First-principles data

crystal  symmetry  system  method  remark  volume [Å³/atom]  expt.
Nd2O2Se  P-3m1, No. 164  -2% biaxial strain in the (0001) plane  PBE  -  18.9  unstrained Nd2O2Se (P-3m1): volume = 19.12 Å³/atom (diffraction)
BiPO4  Cmcm  at 12 GPa  PET-OMAD-S (machine-learned potential)  -  12.0  BiPO4 (P21/m) at ambient pressure: volume = 13.44 Å³/atom (diffraction)
Hf2Ti2CN3  R3m  +2% biaxial strain in the (0001) plane  LDA  -  10.6  -
Fe3NV  P4/mmm, No. 123  -1.5% biaxial strain in the (110) plane  MACE-MPA-0 (machine-learned potential)  -  10.7  -
4H-Au  P63/mmc, No. 194  -  PBEsol  doubtful  17.0  Au (Fm-3m): volume = 16.96 Å³/atom (diffraction)
BaHfO6Sc2  R32, No. 155  -  MACE-MPA-0+D3(BJ) (machine-learned potential)  -  13.2  -
CoGe2PdPt2Si2  I4mm, No. 107  +1.5% biaxial strain in the (001) plane  revPBE  -  15.3  -
NaPd2  P63/mmc, No. 194  +2.4% biaxial strain in the (0001) plane  PBE  -  18.9  -